DFT (r2SCAN) run on Ruddlesden-Popper Mo₂Sr₃O₇, (101) surface finished: surface energy σ = 1.2 J m-2
r2SCANh run on zinc blende Ge₀.₅Si₀.₅ finished: computed minimum vertical gap between the valence and conduction bands = 2.70 eV, calculated density = 3.95 g/cm^3, energy relative to the most stable decomposition products = 11 meV/atom
DFT (r2SCAN) run on hexagonal ordered Sc₁.₅In₀.₅N in P6₃/mmc, hexagonal, hydrogen interstitial finished: Eb of one added H atom = 0.15 eV, excess volume of the cell with one added H atom over the pristine cell = 2.3 Å^3, change in the cell's net magnetic moment due to a single hydrogen interstitial = 0.00 μB
DFT (r2SCAN) run on tetragonal SnTa₈ in I4/mmm, tetragonal, (210) surface finished: vacuum work function = 4.1 eV
DFT (r2SCAN) run on L12 Al₃Hf in Pm3̄m, cubic finished: shear modulus G = 74 GPa, modulus of elasticity in tension = 182 GPa
DFT (r2SCAN) run on rhombohedral Yb₄Ba₃O₉ in R3, rhombohedral finished: volume per atom = 16 Å³ per atom; vs experiment: volume = 16.37 Å³/atom (diffraction)
r2SCAN+rVV10 run on rhombohedral VCl₃·6H₂O in R3̄c, rhombohedral finished: volume per atom = 11 Å³ per atom
r2SCAN+U run on monoclinic Fe₂Ca₃Si₄O₁₄ in C2/c, monoclinic finished: largest atom-resolved magnetic moment = 3.89 μB, saturation magnetisation μ_0M_s = 0.00 T, E(lowest non-FM order) − E(FM) = -55 meV per magnetic atom
TDDFT on the F centre (PBE0, in an embedded cluster) run on Cs6SeI4 in R-3c finished: average TD-DFT excitation energy of the F-center absorption band = 1.51 eV, lowest F-center absorption energy (TDDFT) = 1.321 eV, F-center band splitting (TDDFT) = 0.44 eV
DFT (r2SCAN) run on orthorhombic Ga₃Pd₄Ca₂ in Cmce, orthorhombic, (131) surface finished: vacuum work function = 3.9 eV
a learned potential, on slabs that it relaxed and DFT didn't run on orthorhombic CuPbO₂ in Imma, orthorhombic finished: ⟨γ⟩_Wulff (MLIP-relaxed slabs, not DFT-relaxed) = 0.828 J m-2, surface area share of the dominant form in the equilibrium morphology (slabs relaxed by ML potential, not DFT) = 55 %, equilibrium morphology flatness from MLFF-optimised slabs without DFT re-optimisation = 1.03, equilibrium crystal shape (ECS) elongation from MLFF-relaxed slabs without DFT relaxation = 1.09, sphericity Ψ of the Wulff construction from slabs optimized with a machine-learned interatomic potential and not with DFT = 0.94
HSE06+D3 run on monoclinic ZnHg₂Te₃ in Cc, monoclinic finished: computed bandgap energy = 0.8 eV